{"formula": "orthorhombic Rh₅Si₃", "sg": "Pbam", "xc": "PBEsol", "shear modulus [GPa]": 87, "Young's modulus [GPa]": 231}
{"formula": "Sb2Se2S", "sg": "Pnma", "xc": "G0W0 with spin-orbit coupling", "theoretical band gap [eV]": 1.57, "measured": "Sb2Se2S (alloy, Pnma): band gap = 1.25 eV (nanostructure, optical absorption)"}
{"formula": "hexagonal ZrO", "case": "(213̄0) surface", "xc": "r2SCAN", "surface energy [J/m2]": 2.05}
{"formula": "orthorhombic Zn₂GeO₄", "sg": "Pnma", "xc": "HSE06", "theoretical least direct gap [eV]": 4.04, "measured": "Zn2GeO4 (R-3): band gap = 4.68 eV"}
{"formula": "monoclinic TaBi₇Lu₈O₃₂", "sg": "C2", "xc": "HSE06", "energy of formation [eV/atom]": -2.15}
{"formula": "hexagonal Bi₃GaNd₅", "sg": "P6₃/mcm", "xc": "r2SCAN+rVV10", "density [g/cm³]": 8.95, "energy above competing phases [meV/atom]": 6, "states at Fermi level [per eV per atom]": 0.66}
{"formula": "monoclinic AlGa₂Te₃", "sg": "C2/m", "xc": "vdW-DF3-opt2", "step in the vacuum level across a free layer [eV]": 0.00}
{"formula": "orthorhombic Al₄SiC₄", "sg": "Pnma", "xc": "the study of doping limits (r2SCAN, against HSE06's band edges)", "p-type doping limit above the valence-band top [eV]": 1.15, "n-type doping limit below the conduction-band bottom [eV]": 0.49, "higher doping limit [eV]": 1.15}
{"formula": "LaNi2SnSb", "sg": "P4/nmm", "case": "(112) surface, no spin", "xc": "r2SCAN", "work function [eV]": 3.91}
{"formula": "monoclinic TaBaK₅P₄", "sg": "Cc", "xc": "HSE06", "net moment [μB/atom]": 0.00}
{"formula": "orthorhombic Ac₄AsTe₃", "sg": "Cmmm", "xc": "r2SCAN", "energy of formation [eV/atom]": -1.80}
{"formula": "triclinic Ga₁₁CuSe₃₀", "sg": "P1", "xc": "r2SCAN+rVV10", "energy of formation [eV/atom]": -0.42}
{"formula": "alpha-Al₂O₃", "xc": "r2SCAN's bands and phonons, by Fröhlich's formula", "Fröhlich coupling α of the more strongly coupled carrier, with r2SCAN's phonons": 5.8}
{"formula": "rhombohedral K₂P", "sg": "R3̄m", "xc": "r2SCAN+rVV10", "volume [Å³/atom]": 30.3}
{"formula": "MgHg2Te3", "sg": "Cc", "case": "start: r²SCAN", "xc": "G0W0@r2SCAN", "least direct gap by G0W0 from r2SCAN [eV]": 1.21, "excess of the least direct gap over the band gap by G0W0 from r2SCAN [eV]": 0.00}
{"formula": "orthorhombic BeMgSe₂", "sg": "Pna2₁", "case": "(120) surface", "xc": "r2SCAN", "surface energy [J/m2]": 0.47}